According to LDA, monoclinic Na$_{4}$GeO$_{3}$ in Cc, No. 9 has a volume per atom of 14.3 Å^3/atom.

At the CHGNet 0.3.0+D3(BJ) (machine-learned potential) level, trigonal MgZn$_{5}$O$_{6}$ in P3m1, No. 156 (ε$_{biax}$ = +2% in the (0001) plane) shows a volume per atom of 12.2 Å^3/atom.

At the PBEsol level, WMo in R-3m shows a volume per atom of 15.9 Å^3/atom.

According to SevenNet-0+D3(BJ) (machine-learned potential), trigonal Mo$_{2}$Se$_{3}$Te in P3m1, No. 156 ([11-20] axis strained uniaxially by +1%) has a volume per atom of 21.3 Å^3/atom.

According to PBEsol, trigonal Cd$_{2}$SSe in P3m1, No. 156 has a volume per atom of 26.3 Å^3/atom.

According to PBE, rhombohedral RuCoNi$_{2}$Al$_{4}$ in R-3m, No. 166 (ε$_{biax}$ = +1.6% in the (0001) plane) has a volume per atom of 12.7 Å^3/atom.

According to PBEsol, Tl3GeF7 in P4/mbm (+0.8% biaxial strain in the (001) plane) has a volume per atom of 17.1 Å^3/atom.

At the PBE level, orthorhombic MgCd$_{3}$F$_{8}$ in Immm, No. 71 shows a volume per atom of 14.8 Å^3/atom.

At the PBEsol level, tetragonal CaMgTe$_{2}$Se$_{8}$ in I-4, No. 82 shows a volume per atom of 25.7 Å^3/atom.

According to PET-MAD-S 1.6 (machine-learned potential), rhombohedral Ge$_{2}$C$_{3}$ in R-3m, No. 166 has a volume per atom of 10.8 Å^3/atom.

According to PBEsol, Fe3PtNi in P4mm has a volume per atom of 12.0 Å^3/atom.

At the PET-OMat-S+D3(BJ) (machine-learned potential) level, hexagonal YLaCl$_{6}$ in P-6, No. 174 (ε$_{biax}$ = +3% in the (0001) plane) shows a volume per atom of 25.4 Å^3/atom.

At the WC level, trigonal LaScO$_{3}$ in P3m1, No. 156 shows a volume per atom of 13.6 Å^3/atom. Experimentally, LaScO3 (Pnma) has a volume of 13.31 Å³/atom (diffraction).

At the PET-OMat-S+D3(BJ) (machine-learned potential) level, monoclinic In$_{3}$P$_{2}$As in Cm, No. 8 (ε$_{biax}$ = -2% in the (001) plane) shows a volume per atom of 25.9 Å^3/atom.

At the PBEsol level, orthorhombic MgZnO$_{2}$ in Pmn2$_{1}$, No. 31 shows a volume per atom of 12.3 Å^3/atom.

According to rVV10, 2H-Ag (ε$_{biax}$ = -0.75% in the (11-20) plane) has a volume per atom of 18.1 Å^3/atom. Experimentally, unstrained Ag (P63/mmc) has a volume of 17.81 Å³/atom (diffraction).

According to SevenNet-0 (machine-learned potential), Pb2SbNbO6 in Amm2 (+1.6% biaxial strain in the (001) plane) has a volume per atom of 17.2 Å^3/atom.

According to LDA, cubic Li$_{2}$Mg in Fd-3m, No. 227 has a volume per atom of 18.6 Å^3/atom.

At the PBEsol level, tetragonal ZrSnSe$_{4}$ in I-4, No. 82 shows a volume per atom of 30.1 Å^3/atom.

According to GFN1-xTB (tight binding), orthorhombic SnSi$_{3}$C$_{2}$Ge$_{2}$ in Cmm2, No. 35 (under 7.5 GPa pressure) has a volume per atom of 15.4 Å^3/atom.

At the r2SCAN level, monoclinic GeC in Pm, No. 6 ([100] axis strained uniaxially by +2%) shows a volume per atom of 12.7 Å^3/atom.

According to PET-MAD-S 1.6 (machine-learned potential), cubic CdHg$_{3}$Se$_{4}$ in P-43m, No. 215 (ε$_{biax}$ = -1% in the (001) plane) has a volume per atom of 29.4 Å^3/atom.

At the LDA level, orthorhombic LiMoPO$_{5}$ in Pnma, No. 62 (ε$_{biax}$ = -0.5% in the (100) plane) shows a volume per atom of 10.7 Å^3/atom.

At the PBE level, K2HfF6 in Fm-3m shows a volume per atom of 18.5 Å^3/atom.

According to rev-vdW-DF2, rhombohedral GaAlNSb in R3m, No. 160 has a volume per atom of 18.6 Å^3/atom.

According to PET-OMat-S (machine-learned potential), trigonal Co$_{6}$Mn in P-3m1, No. 164 has a volume per atom of 10.7 Å^3/atom.

At the PBE+D3(BJ) level, SbNbAs₂Cl₂ in P3m1, no. 156 shows a volume per atom of 22.5 Å^3/atom.

According to PBE, tetragonal KHF$_{2}$ in I4/mcm, No. 140 (ε$_{biax}$ = -2.4% in the (110) plane) has a volume per atom of 13.7 Å^3/atom. As measured, unstrained KHF2 (I4/mcm) has a volume of 13.68 Å³/atom (diffraction).

At the PBE+D3(BJ) level, MoSeTe in P-6m2 (+1.5% biaxial strain in the (0001) plane) shows a volume per atom of 22.2 Å^3/atom.

At the PBEsol level, Ni2Al in P-3m1 (+3% uniaxial strain along [11-20]) shows a volume per atom of 11.2 Å^3/atom.

At the PBE level, La5Ni6Cd11 in Cmmm shows a volume per atom of 21.9 Å^3/atom.

At the PET-MAD-S 1.6 (machine-learned potential) level, tetragonal Sr$_{2}$SnTiO$_{6}$ in P4/mmm, No. 123 shows a volume per atom of 12.7 Å^3/atom.